{"formula": "zinc-blende carborundum", "case": "Ga_{Si} center, at the defect's most favorable μ limit", "xc": "r²SCAN with HSE06 band edges", "remark": "further charges may be stable", "formation energy for EF in the middle of the band gap [eV]": 1.76}
{"formula": "BaMoO4", "sg": "P21/m", "case": "self-trapped hole", "xc": "DFT (r2SCAN)", "self-trapping energy EST [eV]": 0.77, "level position above the VBM [eV]": 1.97, "lattice deformation energy [eV]": 1.20, "activation energy for hopping [eV]": 0.07}
{"formula": "monoclinic Cu₂SiS₃", "sg": "Cc", "case": "F_{S} center, 4a site, fractional coordinates 0.38, 0.24, 0.62, growth limit where the defect forms most readily", "xc": "r²SCAN with HSE06 band edges", "formation energy for EF in the middle of the band gap [eV]": 1.75}
{"formula": "zinc-blende magnesium monosulfide", "xc": "DFT (r2SCAN)", "convex hull distance ΔE_hull [meV per atom]": 31, "cohesive energy of the solid [eV/atom]": 3.98, "calculated density [g/cc]": 2.06, "observed": "MgS (Fm-3m): cohesive energy = 4.04 eV per atom (with the zero-point energy taken out), density = 2.68 g/cm³ (pycnometry)"}
{"formula": "SrCa5S6", "sg": "C2/m", "case": "Co on Ca's site, site 4h at 0 0.17 0.5, in the growth that favours it most", "xc": "r²SCAN with HSE06 band edges", "E_f(q = +2, EF = E_VBM) [eV]": 0.86, "E_f(q = +1, EF = E_VBM) [eV]": 0.99, "E_f(q = 0, EF = E_VBM) [eV]": 1.35, "E_f(q = -1, EF = E_VBM) [eV]": 3.49}
{"formula": "low-pressure magnesium boronitride", "case": "Al_{Mg} center, 2b (0, 0, 0.25)", "xc": "r²SCAN with HSE06 band edges", "(+1/0) CTL below the CBM [eV]": 0.07}
{"formula": "ZnCdS₂", "sg": "P4̄m2", "case": "(001) surface plane, terminated by a half layer of Zn, with S beneath, from the bulk band edges", "xc": "DFT (r2SCAN)", "IP [eV]": 5.94}
{"formula": "beta-zinc diphosphide", "sg": "P2₁/c", "case": "O_{P} center, 4e site (0.08, 0.74, 0.89)", "xc": "r²SCAN with HSE06 band edges", "(+1/0) CTL above the VBM [eV]": 0.28, "(+1/0) CTL below the CBM [eV]": 1.17, "(0/-1) CTL above the VBM [eV]": 1.00, "(0/-1) CTL below the CBM [eV]": 0.45}
{"formula": "silver pyrotungstate", "sg": "P1̄", "case": "V_{O} center, 2i Wyckoff site with reduced coordinates (0.17, 0.51, 0.7)", "xc": "r²SCAN with HSE06 band edges", "remark": "further charges may be stable", "(+2/0) CTL above the VBM [eV]": 1.91, "(+2/0) CTL below the CBM [eV]": 0.94}
{"formula": "Zn₂CdS₃", "sg": "Cc", "case": "N_{S} center, at (0.11, 0.42, 0.37), Wyckoff 4a", "xc": "r²SCAN with HSE06 band edges", "remark": "further charges may be stable", "number of unpaired electrons per defect of charge +2": 1, "number of unpaired electrons per defect of charge 0": 1, "number of unpaired electrons per defect of charge -1": 0.00}
{"formula": "YAB (YAl3(BO3)4)", "sg": "R32", "case": "self-trapped electron", "xc": "DFT (r2SCAN)", "self-trapping energy EST [eV]": 1.07, "Ec − Et [eV]": 3.44, "lattice deformation energy [eV]": 2.37}
{"formula": "beta-gallium sesquioxide", "sg": "C2/m", "case": "(C_{O}–Zr_{Ga}) defect complex", "xc": "hybrid DFT (HSE06)", "pairing energy (C_{O}× + Zr_{Ga}• ⇌ (C_{O}–Zr_{Ga})•, positive = bound) [eV]": -0.44, "pairing energy (C_{O}′′ + Zr_{Ga}• ⇌ (C_{O}–Zr_{Ga})′, positive = bound) [eV]": 0.71}
{"formula": "Al₂Sr₃Ge₂", "sg": "Immm", "case": "(001) surface plane, Sr-terminated, with Ge beneath", "xc": "DFT (r2SCAN)", "E_vac − EF [eV]": 1.82}
{"formula": "GaScSr₂Te₅", "sg": "Cmc2₁", "case": "(010) surface plane, terminated by a half layer of Te, with Te beneath", "xc": "r²SCAN+rVV10", "surface relaxation Δz of the outer Te atoms (relative to the slab center, outward positive) [Å]": 0.00}
{"formula": "lithium scandium oxide", "sg": "I4₁/amd", "case": "Sc_{Li} center", "xc": "r²SCAN with HSE06 band edges", "remark": "further charges may be stable", "number of unpaired electrons per defect of charge +2": 0.00, "number of unpaired electrons per defect of charge +1": 1}
{"formula": "Ir₂YB₂", "sg": "Fddd", "case": "(111) surface plane, Y-terminated, with B beneath", "xc": "DFT (r2SCAN)", "surface relaxation Δz of the outer Y atoms (relative to the slab center, outward positive) [Å]": -0.26}